MgSc3In2 (space group P-3m1) by HSE06 (remark: doubtful: it includes the strain energy of another functional's geometry) -> formation energy per atom -0.40 eV per atom
MnCr2Se4 (space group P-1), neutral chromium on the manganese site, 28-atom cell by PBEsol+DMFT -> max. long-lived d moment (PM state) 4.540 μB, maximum instantaneous local moment of a d shell 4.596 μB
Cd5Se3Te2 (space group I-4m2), (100) surface, 6.6 Å film by HSE06 -> calculated E_gap 2.03 eV; vs experimental value: CdSe0.6Te0.4 (hexagonal, P63mc): band gap 1.55 eV (film, optical absorption)
Sr2Ag4ZnAl3 (space group P-4m2), neutral Al vacancy (5-fold site), 40-atom cell, from the pure elements by LDA (remark: doubtful: it includes the strain energy of another functional's geometry) -> defect formation energy 1.36 eV
Zr4FeCu3(110) (space group P4/mmm), 9.0 Å film by PET-OMat-S (machine-learned potential) -> E_surf 1.44 J m⁻²
Cu3Al4 (space group R3m), (11-20) surface, 6.8 Å film by PET-OMat-S (machine-learned potential) -> E_surf 1.12 J m⁻²
Sc6WSb2 (space group P31m), neutral antimony-site vacancy, 27-atom cell, from the pure elements by HSE06 (remark: doubtful: it includes the strain energy of another functional's geometry) -> defect formation energy 4.04 eV
BiSb5Se6Te3 (space group Cm), two-dimensional structure, 2 layers by HSE06+D3(BJ) -> calculated minimum direct energy gap 0.988 eV
ScHf2NbO8 (space group C2), fluorine-for-oxygen substitution (4-fold site), 1 in 16 by r2SCAN -> total spin moment per cell 1 μB
TaV2Rh3Ni6 (space group C2/m) by r2SCAN -> electronic density of states near the Fermi level (within about 0.4 eV) 0.843 states/eV per atom, arithmetic mean of the Voigt and Reuss shear moduli 121.1 GPa, Young's modulus (Voigt–Reuss–Hill average) 313.0 GPa, VRhNi2–TaRhNi2 mixing energy (P4/mmm endmembers as reference) 9.624 meV atom⁻¹, VRH Poisson's ratio 0.292, aggregate compressional wave velocity V_P 6.198 km s⁻¹
RuRhPt2Al4 (space group P4mm), Au substituting for Ru, 1 in 4 by PBEsol -> substitution energy E_sub 1.20 eV
Mg3RhCu2, (110)-oriented slab, about 9 Å thick, with Ag for the outermost Mg by HSE06 -> calculated E_gap 0.00 eV
K5PtAuO2 (space group P4/mmm) by TASK -> calculated largest eigenvalue gap in the neighborhood of the Fermi level 1.598 eV, calculated energy separation between the highest filled and lowest empty states 0.795 eV
Fe5Pt5Pd2, (100)-oriented slab, about 12 Å thick (on the ordered crystal's own axes), with Co for the outermost Fe by PBEsol -> work function 5.06 eV
Cu2B2SSe3 (space group C2) by HSE06 -> calculated largest eigenvalue gap in the neighborhood of the Fermi level 2.359 eV, calculated energy separation between the highest filled and lowest empty states 2.359 eV
RhIrAl4 (space group P4/mmm), manganese-for-rhodium substitution, 1 in 4 by MACE-MPA-0 (machine-learned potential) -> substitution energy E_sub 1.58 eV
Ga3Al2As5 (space group I-4m2) by HSE06 -> calculated E_gap 1.83 eV; vs experimental value: Al0.40Ga0.60As (alloy, F-43m): band gap 1.92 eV (film, 296 K, band-edge photoluminescence peak energy, composition by AES)
Pt2Cu (space group Pnma), (001) surface, 4.1 Å film by r2SCAN -> E_surf 1.91 J m⁻²
Sn2PtS3Se3 (space group P3m1), phosphorus-for-selenium substitution (site 1 of 3), 1 in 12 by LDA (remark: doubtful: the moment doesn't fit the electron count, so bands are partly filled on this k-mesh) -> total spin moment per cell 0.834 μB, largest on-site spin moment 0.118 μB
Cs3RbBa4As2Sb2 (space group I4mm) by LDA (remark: doubtful: it includes the strain energy of another functional's geometry) -> Cs2Ba2AsSb–Rb2Ba2AsSb mixing energy (P4mm endmembers as reference) 0.260 meV atom⁻¹
Pd3Au4 (space group Immm) by PBEsol -> formation energy per atom -0.09 eV per atom
Cu2InAlO4 (space group Pmma), neutral copper on the indium site, 32-atom cell by HSE06 -> calculated energy separation between the highest filled and lowest empty states 0.000 eV, total spin moment per cell 2 μB, largest on-site spin moment 0.791 μB
VPtB (space group Cmcm), (100) surface, 9.3 Å film by PBEsol -> electronic density of states near the Fermi level (within about 0.2 eV) 0.704 states/eV per atom
CsAuTe2Se (space group C2/c) by PBEsol -> directional harmonic mean hole mass ⟨1/m_h*⟩⁻¹ 0.383 m0, arithmetic mean of the Voigt and Reuss shear moduli 6.40 GPa, Young's modulus (Voigt–Reuss–Hill average) 16.96 GPa, VRH Poisson's ratio 0.325, aggregate compressional wave velocity V_P 1.965 km s⁻¹
Ta3Mo(100) (space group Pmma), 6.9 Å film by vdW-DF-cx -> electronic density of states near the Fermi level (within about 0.2 eV) 1.144 states/eV per atom
CuSn3O4 (space group I4mm) by MACE-MPA-0 (machine-learned potential) (remark: doubtful: it includes the strain energy of another functional's geometry) -> formation energy per atom -1.18 eV per atom
Ta2SbO7F (space group Cmmm) by PBEsol -> V/N 12.0 Å³/atom
VMoMn4 (space group F-43m), titanium-for-manganese substitution, 1 in 16 by r2SCAN -> lattice parameter a 6.618 Å, mean dopant-site bond length (CN = 6) 2.400 Å, atomic volume change ΔΩ/Ω_0 1.948 %
Pb3Si3C4Ge2 (space group Cm) by r2SCAN -> volumetric mass density 7.039 g/cm³, nearest-neighbor distance averaged over all atoms 2.076 Å, lattice parameter a 6.432 Å, cell length b 10.19 Å, unit cell dimension c 6.688 Å, angle β between the conventional lattice vectors a and c 104.5 deg
Sr6Rh2Ag (space group P-31m) by N12 (remark: doubtful: it includes the strain energy of another functional's geometry) -> formation energy per atom 0.03 eV per atom
MgSnPAs (space group I212121), indium-for-tin substitution, 1 in 8 by LDA (remark: doubtful: it includes the strain energy of another functional's geometry) -> substitution energy E_sub 0.57 eV
Ta3Ti2C5 (space group R-3m), neutral carbon-site vacancy (next to 3 Ta and 3 Ti), 40-atom cell, from the pure elements by r2SCAN+SOC (remark: doubtful: it includes the strain energy of another functional's geometry) -> defect formation energy 1.03 eV